Au2Nb in I4/mmm | HSE06 hybrid DFT | N(E) within ~0.2 eV of EF 0.558 states/eV per atom | average band velocity magnitude at EF 7.226 10⁵ m/s
PtIr4Ti in F-43m | SevenNet-l3i5 (machine-learned potential) | lowest ω_opt(Γ) (< 0 if imaginary) -159.1 1/cm
monoclinic copper germanium sulfide in Cc, uniaxial [001] strain of +1.6% | r2SCAN meta-GGA | calculated band gap 0.40 eV [experiment: unstrained Cu2GeS3 (Cc): band gap 1.59 eV (exciton photoluminescence)]
HfTe in P-6m2 | HSE12s | volume 23.2 Å^3/atom
CuAuRb2Se2 in C2/m | r2SCAN meta-GGA | volume 34.3 Å^3/atom
Cd3Se2Te in P3m1, (0001)-plane biaxial strain: +1.5% | HSE06 hybrid DFT | a-axis length 4.511 angstrom | c 21.52 angstrom | mass per unit volume 5.455 g/cm3 | average nearest-neighbor distance 2.699 angstrom | min. Cd–1NN distance 2.665 angstrom | largest Cd–ligand distance in the first coordination shell 2.851 angstrom
In2GaAlP3Bi in Cm | MACE-MPA-0 (machine-learned potential) | lowest ω_opt(Γ) (< 0 if imaginary) 49.32 1/cm
Ag4PtPd4 in I4/mmm, uniaxial [001] strain of -1% | HSE06 hybrid DFT | calculated band gap 0.00 eV